| crystal | space group | system | functional | remark | result | measured |
|---|---|---|---|---|---|---|
| gold indium chloride AuInCl₆ | C2 | ISPIN = 1 | r²SCAN+rVV10 | - | calculated direct gap Eg^dir 1.37 eV | - |
| chalcopyrite ZnSnP2 | I-42d | - | r²SCAN+rVV10 | - | formation energy -0.27 eV/atom | formation enthalpy -86.6 kJ/mol |
| Hg₂In₃As₃Se₂ | C222₁ | ISPIN = 1 | PBE | - | ρ_calc 6.22 g/cm^3; E_coh 2.39 eV/atom; N(EF) 0.01 per eV per atom | - |
| gate stack of 2 nm HfO₂ on 1.3 nm SiO₂ with isolated Sn dopants in the HfO₂ | - | - | HSE06 trap levels in multiphonon rate equations with Poisson's equation | - | threshold drift as log₁₀(ΔVTH/1 mV) -0.815 | - |
| intermetallic CaSn₃ | Pm-3m | - | r²SCAN+rVV10 | - | net magnetic moment μ 0.00 μB per atom | - |
| KNbB2O6 | Cc | - | r2SCAN | - | formation energy -2.69 eV/atom | - |
| intermetallic BaGd₃Pt₄ | Pmmn | - | BEEF-vdW | - | ρ_calc 11.34 g/cm^3; N(EF) 0.67 per eV per atom | - |
| 1.6 µm of GeSi, doped to 1e15 cm⁻³ | - | - | VASP (mBJ) | - | VBR 45.1 V; electron drift speed at breakdown 0.780 10⁷ cm/s; electric field at αp = 10⁴ cm⁻¹ 0.316 MV/cm | - |
| GaAs, doped with 10^20.58 cm⁻³ Mg, grown at 900 °C with anion share 0.6 | - | - | Our DFT code (r²SCAN) | in holes, at the solubility limit | log10 of the doping limit per cubic centimeter 19.71 | - |
| WIr2 | P21/m | (010) surface | learned potential, on a structure that it relaxed and DFT didn't | - | N adsorption energy from a machine-learned potential (structure relaxed with the same potential) -1.22 eV; O adsorption energy from a machine-learned potential (structure relaxed with the same potential) -1.09 eV; MLIP adsorption energy difference (N minus O) at MLIP-optimized geometries -0.13 eV | - |
| Li3TcO5 | P-1 | - | HSE06 | - | calculated band gap Eg 2.76 eV | - |
| NbP2 | Cmc21 | (041) surface | r2SCAN | - | surface energy γ 1.47 J m⁻² | - |
| thallium neodymium telluride TlNdTe₄ | P4/nbm | face: (0 0 1) | r²SCAN+rVV10 | - | area-weighted mean surface energy from the Wulff construction 0.42 J m⁻²; area fraction of the dominant facet family in the Wulff shape 42 %; flatness of the minimum-surface-energy crystal shape 1.68; degree of elongation of the equilibrium particle shape 1; degree of sphericity of the equilibrium crystal habit 0.87; formation energy ΔEf for a 5 nm crystallite -0.732 eV/atom | - |
| F–Si–CH2–Si(O)(O)–F dimers at +1% strain | - | - | PBE | - | combined strain and steric hindrance energy 0.44 eV per dimer; ionization energy EI 5.22 eV | - |
| Be3HCO3(OH) | P1 | - | DD-r²SCANH | - | smallest vertical gap relative to the band gap Eg, both from DD-r2SCANH 0.00 eV | - |
| copper aluminum telluride Cu₂Al₄Te₇ | C2 | hydrogen interstitial defect (Hᵢ) | r2SCAN | - | H binding energy (one added atom) -1.18 eV; ΔV_rel(H_i) -7.5 Å3; net spin moment change of the simulation cell after inserting one hydrogen atom 0.00 μ_B | - |
| cubic PbZrO3 | Pm-3m | (100) surface | r²SCAN+rVV10 | - | CBM depth below vacuum (semi-local functional) 2.69 eV; semilocal ionization energy 5.53 eV | - |
| lanthanum iridium phosphide LaIr₂P | P6₂22 | - | r2SCAN | - | ρ_calc 12.23 g/cm^3; energy relative to the most stable decomposition products -58 meV per atom; E_coh 6.49 eV/atom; N(EF) 0.25 per eV per atom | - |
| sodium barium oxide Na₄BaO₃ | R-3m | - | r2SCAN | - | mean atomic volume 15.7 Å³ per atom | - |
| CdGeSe₃ | I-42d | - | r²SCAN+rVV10 | - | formation energy -0.46 eV/atom | - |
| half-Heusler LiInGe | - | - | r²SCAN+rVV10 | - | formation energy -0.32 eV/atom | - |
| Zn(BF₄)F | C2/c | - | a hybrid's calculation of manganese's light (HSE06 ΔSCF on r²SCAN+U's structure, scaled to measurement) | - | Mn²⁺ emission energy 2.13 eV | - |
| sodium cadmium chloride Na₂CdCl₄ | Pbam | - | r²SCAN+rVV10 | - | ρ_calc 3.10 g/cm^3; energy relative to the most stable decomposition products 3 meV per atom; E_coh 3.10 eV/atom | - |
| Na₃VO₄ (sodium orthovanadate) | Pnma | - | r2SCAN | - | ρ_calc 3.07 g/cm^3; E_coh 4.73 eV/atom | Na3VO4 (cubic): density 2.722 g/cm³ |
| ThTeF2 | Pmmn | (100) surface | HSE06, with the vacuum from r²SCAN+rVV10 | - | ionisation potential at the HSE06 level 4.41 eV; depth of the HSE06 conduction band minimum below the vacuum level 2.30 eV | - |
| calcium magnesium sulfide CaMgS₂ | R-3m | lithium on the magnesium site (LiMg) | the study of a defect (r²SCAN, against HSE06's band edges, with one trapped carrier's self-interaction removed) | - | E_form (mid-gap Fermi level, growth conditions favoring the defect) -0.31 eV | - |
| NiS (nickel(II) sulfide) | F-43m | (110) facet, ISPIN = 1 | PBE | perhaps lowered by a distortion | surface energy γ 0.31 J m⁻² | - |
| BaAuAs | Cmcm | - | r²SCAN+rVV10 | - | mean atomic volume 28.8 Å³ per atom | - |
| Sr7Ti6GeO21 | R-3 | - | r2SCAN | - | mean atomic volume 11.8 Å³ per atom | - |
| WSe2, doped with 10^19.4 cm⁻³ Ta, grown at 1000 °C with anion share 0.6 | - | - | VASP (PBEsol with hybrid band edges) | - | log10 p (cm^-3) 18.40; acceptor ionization energy 0.158 eV; dopant supersaturation -0.801 eV | - |
| delafossite copper aluminum oxide(01-12) surface | R-3m | - | r2SCAN | - | surface energy γ 1.09 J m⁻² | - |
| C: diamond with 1 C and 3 H added, in charge state +1, structure c35d9f | - | - | Our DFT code (PBEsol) | - | E − E_start -2.34 eV | - |